First-principles data

According to PET-OMat-S+D3(BJ) (machine-learned potential), BiSbS2 in P3m1 has a volume of 26.0 Å³/atom.

According to PET-MAD-S 1.6 (machine-learned potential), Ga$_{2}$BP$_{3}$ in Imm2, No. 44 (at a pressure of 10 GPa) has a volume of 15.6 Å³/atom.

As measured, unstrained Li2CaGeO4 (I-42m) has a volume of 10.89 Å³/atom (diffraction). At the PBEsol level, lithium calcium germanate in I-42m, No. 121 (ε$_{biax}$ = -0.5% in the (001) plane) shows a volume of 10.8 Å³/atom.

In experiments on unstrained LaOF (P4/nmm), the volume is 16.32 Å³/atom (diffraction). According to PBEsol, tetragonal LaOF in P4/nmm (-1.2% uniaxial strain along [110]) has a volume of 15.6 Å³/atom.

According to PET-OMAD-S (machine-learned potential), ZrTaCN in P3m1, No. 156 has a volume of 11.3 Å³/atom.

Measurements on Li2O (Fm-3m) find a volume of 8.23 Å³/atom (diffraction). At the PBE level, antifluorite lithium oxide shows a volume of 8.3 Å³/atom.

At the MACE-MPA-0 (machine-learned potential) level, Cs$_{2}$ScTlCl$_{6}$ in Fm-3m, No. 225 (ε$_{biax}$ = +0.8% in the (001) plane) shows a volume of 35.9 Å³/atom.

In the lab, unstrained NiO (Fm-3m) shows a volume of 9.08 Å³/atom (diffraction). According to MACE-MPA-0 (machine-learned potential), rock-salt nickel oxide (ε$_{biax}$ = +1% in the (001) plane) (remark: not the ground state) has a volume of 9.7 Å³/atom.

According to PBEsol, LaBrCl$_{2}$ in Pm, No. 6 (uniaxial [100] strain of -3%) has a volume of 26.8 Å³/atom.

According to PBE+U, CdCr$_{2}$P$_{2}$O$_{10}$ in Fddd, No. 70 has a volume of 11.1 Å³/atom.

According to SevenNet-0 (machine-learned potential), Sb$_{2}$FeGaO$_{6}$ in R3, No. 146 (ε$_{biax}$ = -1.5% in the (0001) plane) has a volume of 12.7 Å³/atom.

At the PBE level, Pb5STe4 in I4/mmm (at 1.5 GPa) shows a volume of 32.7 Å³/atom.

According to SevenNet-l3i5 (machine-learned potential), CdMnTe$_{2}$ in I-42d, No. 122 (remark: not the ground state) has a volume of 34.2 Å³/atom.

In the lab, BiPd (P63/mmc) shows a volume of 22.04 Å³/atom (diffraction). At the PBEsol level, BiPd in Pm-3m, No. 221 shows a volume of 20.9 Å³/atom.

Measurements on CaMoO3 (Pnma) at ambient pressure find a volume of 11.84 Å³/atom (diffraction). At the PET-OMat-S (machine-learned potential) level, cubic perovskite CaMoO3 in Pm-3m (at 2 GPa) shows a volume of 12.8 Å³/atom.

At the rev-vdW-DF2 level, Sn$_{2}$BiSb$_{3}$Te$_{8}$ in Cm, No. 8 (ε$_{biax}$ = -0.75% in the (100) plane) shows a volume of 32.8 Å³/atom.

Experimentally, unstrained SiO2 (P6222) has a volume of 13.23 Å³/atom (diffraction). According to Vashishta (force field), silica in P6$_{4}$22, No. 181 (uniaxial [1-100] strain of -1.2%) has a volume of 13.2 Å³/atom.

At the PBE level, V$_{3}$WC$_{4}$ in Pm-3m, No. 221 shows a volume of 9.4 Å³/atom.

In the lab, unstrained AlCu (C2/m) shows a volume of 14.03 Å³/atom (diffraction). At the EAM (force field) level, η2-AlCu in C2/m (-2.4% biaxial strain in the (001) plane) shows a volume of 13.1 Å³/atom.

Measurements on unstrained Pt3Te4 (R-3m) find a volume of 23.21 Å³/atom (diffraction). According to LDA, mitrofanovite Pt$_{3}$Te$_{4}$ (ε$_{biax}$ = +0.8% in the (0001) plane) has a volume of 23.1 Å³/atom.

At the PBE level, RuVO4 in Cmmm shows a volume of 10.2 Å³/atom.

At the PET-OMat-S (machine-learned potential) level, ordered ZnS$_{0.5}$Se$_{0.5}$ in P3m1, No. 156 (at a pressure of 2 GPa) shows a volume of 21.2 Å³/atom.

At the PBE level, ordered W$_{0.5}$Mo$_{0.5}$N in Pmm2, No. 25 shows a volume of 10.3 Å³/atom.

According to BLYP, PdAu in R-3m, No. 166 (ε$_{biax}$ = +2.25% in the (0001) plane) has a volume of 18.1 Å³/atom.